Computed values

crystal; symmetry; system; functional; remark; result; observed
ordered TaWSe3.5Te0.5; P1, no. 1; +2.4% [001] uniaxial strain; rev-vdW-DF2; doubtful; N(E) within ~0.4 eV of EF 0.478 states/eV per atom; -
Bi2SbGaTe6; Cm, no. 8; -; rev-vdW-DF2; -; volume 33 Å^3/atom; -
MnCoFe6; Pmm2, no. 25; -; r2SCAN meta-GGA; doubtful: it includes the strain energy of another functional's geometry; E_form 0.6 eV per atom; -
ordered SnGe1.5Si0.5N4; C2/m, no. 12; -0.8% [100] uniaxial strain; MACE-MPA-0 (machine-learned potential); -; volume 11 Å^3/atom; -
ordered AlP0.25As0.25Sb0.5; Cm, no. 8; biaxially strained by -1% in the (100) plane; DFT (PBEsol); doubtful; effective mass of electrons 0.13 m0; -
Cs2NaCoF6; Fm-3m; -1.5% uniaxial strain along [111]; DFT (PBE); -; total magnetic moment per atom 0.4 μB/atom; -
CrMnV2O7; C2, no. 5; -; PW91; doubtful: it includes the strain energy of another functional's geometry; E_form -2.1 eV per atom; -
ordered In0.5Ga0.5P; Pmn21, no. 31; Pm site ordering, fraction of unlike pairs = 50%; r2SCAN meta-GGA; -; calculated band gap Eg 1.2 eV; In0.5Ga0.5P (phase not stated): band gap 1.8 eV
CaY6Li; P-6m2; -; PET-OMAD-S (machine-learned potential); -; E_form 0.1 eV per atom; -
ordered In0.5Ga0.5Se; -; 2D sheet; DFT (PBE); -; electron affinity (EA) 4.4 eV; -
Li2CdGeSe4; I-42m, no. 121; -; r2SCAN meta-GGA; -; volume 25 Å^3/atom; -
TaSTe; F-43m, no. 216; -; DFT (PBEsol); -; "calculated density 7.950 g cm⁻³; nearest-neighbor distance averaged over all atoms 2.568 Å; cell parameter a 10.44 Å; ⟨d⟩ from the Ta site to its 3 NNs 2.412 Å"; -
Sr2Pd2In; C2/c, no. 15; +0.8% [001] uniaxial strain; DFT (PBEsol); -; "N(E) within ~0.2 eV of EF 0.425 states/eV per atom; total energy per atom referenced to zero strain 0.290 meV/atom; uniaxial normal stress (compression negative) 0.468 GPa"; -
rock-salt SrTe; Fm-3m; -3.6% biaxial strain in the (111) plane; PBE0; -; calculated band gap Eg 2.8 eV; unstrained SrTe (Fm-3m): smallest direct gap 3.6 eV (optical spectroscopy)
MnSeTe; P21/c, no. 14; -2.4% [001] uniaxial strain; DFT (PBEsol); -; "N(E) within ~0.4 eV of EF 0.719 states/eV per atom; degree of spin polarisation around EF 5.85 %; largest local magnetic moment (spin contribution) 2.971 μB; uniaxial normal stress (compression negative) -4.169 GPa"; -
Sc4Co7Ge6; Im-3m; +1.6% uniaxial strain along [111]; DFT-LDA; -; "cell parameter a 7.684 Å; calculated density 7.528 g cm⁻³; nearest-neighbor distance averaged over all atoms 2.452 Å; shortest Ge nearest-neighbour distance 2.370 Å; longest Ge bond length in the first coordination shell 2.435 Å; mean transverse strain ε_trans -0.347 %"; unstrained Sc4Co7Ge6 (U4Re7Si6 type, Im-3m): a = 7.85 Å
LiSr3IrO6; R-3c; +0.5% biaxial strain in the (0001) plane; CHGNet 0.3.0 (machine-learned potential); -; "total energy per atom referenced to zero strain 0.303 meV/atom; ⟨σ∥⟩ (tension positive) 0.731 GPa"; -
MgAl2PbO6; P4/mmm, no. 123; under an applied pressure of 1.5 GPa; r2SCAN meta-GGA; -; N(E) within ~0.2 eV of EF 0.625 states/eV per atom; -
CuAu-I ordered In0.5Ga0.5As; P-4m2, no. 115; -; DFT (PBEsol); -; energy per atom referenced to the P3m1 structure -18.31 meV/atom; -
MgCdTe2; R3m; -; HSE06@PBE; -; calculated Eg^dir 1.949 eV; -
GeS2; Ibam, no. 72; biaxially strained by -1.2% in the (001) plane; HSE06+D3(BJ); -; calculated Eg^dir 3.179 eV; -
CdMnTi2O6; R3, no. 146; biaxially strained by -0.75% in the (0001) plane; DFT (PBE); -; "largest local magnetic moment (spin contribution) 3.993 μB; total energy per atom referenced to zero strain 1.466 meV/atom; ⟨σ∥⟩ (tension positive) -2.588 GPa"; -
WMo7; P2/m; -; EAM (force field); -; compression modulus 276 GPa; -
In2Ga3TiSb6; Pmm2, no. 25; -; PET-OMat-S (machine-learned potential); -; "G_VRH 15.23 GPa; aggregate Young's modulus Y (VRH) 40.63 GPa"; -
alpha-NaOH; -; -; HSE06@PBE; -; calculated Eg^dir 4.577 eV; -
ordered Si0.5Ge0.5; Pmm2, no. 25; biaxially strained by +1.5% in the (001) plane; GFN1-xTB (tight binding); -; calculated Eg^dir 0.240 eV; -
TiMo4; R-3m, no. 166; under an applied pressure of 4 GPa; PW91; -; calculated band gap Eg 0.0 eV; -
La2LuAlO6; C2/m, no. 12; -1.6% [001] uniaxial strain; PBE+D3; -; volume 13 Å^3/atom; -
ordered Mg0.25Cd0.25Zn0.5O; P3m1, no. 156; biaxially strained by -0.75% in the (0001) plane; PBE+D3(BJ); -; calculated Eg^dir 0.486 eV; -
ScZrTaV; Pmm2, no. 25; -; SCAN; -; "N(E) within ~0.2 eV of EF 0.983 states/eV per atom; Fermi velocity averaged over the Fermi surface 3.318 10⁵ m/s"; -
rock-salt VN; -; -; MS2; -; N(E) within ~0.2 eV of EF 0.782 states/eV per atom; -
LiAgGeO3; Pmm2, no. 25; +1% [001] uniaxial strain; vdW-DF-cx; -; calculated Eg^dir 1.028 eV; -